DFT results

According to DFT-HSE06, Sr2SiO4 (I4/mmm) has a calculated direct gap E_g,dir of 6.261 eV.

At the PBEsol0 level, MgHg₄SSe₄ (R3m, No. 160) shows a calculated direct gap E_g,dir of 0.843 eV.

According to SG4, ZrPtS₃Te (P3m1, No. 156) (+1% biaxial strain in the (0001) plane, other dimensions held) (remark: doubtful: the gap is so narrow that the bands may be crossed or inverted) has a calculated direct gap E_g,dir of 0.560 eV.

At the r²SCAN0 level, WZ indium phosphide (-4.5% biaxial strain in the (10-10) plane, other dimensions held) shows a calculated direct gap E_g,dir of 2.652 eV. Measurements on InP (P63mc) find a band gap of 1.42 eV (nanostructure, 300 K, photoluminescence).

According to revPBE0, Cd₄Mg₃Se₂Te₅ (R3m, No. 160) has a calculated direct gap E_g,dir of 2.172 eV.

At the CAM-B3LYP level, In₄NP₂As (P-4m2, No. 115) shows a calculated direct gap E_g,dir of 2.825 eV.

According to HSE06+D3(BJ), CdBiSbF₈ (Cm, No. 8) has a calculated direct gap E_g,dir of 5.855 eV, a hole effective mass (harmonic mean over directions) of 2.067 m0, a G_H of 17.81 GPa, a modulus of elasticity (Hill average) of 46.31 GPa and a Poisson's ratio (Hill) of 0.300.

At the DD-PBE0 level, ZrAuGa (F-43m, No. 216) (-0.75% uniaxial strain along [001]) shows a calculated direct gap E_g,dir of 0.756 eV.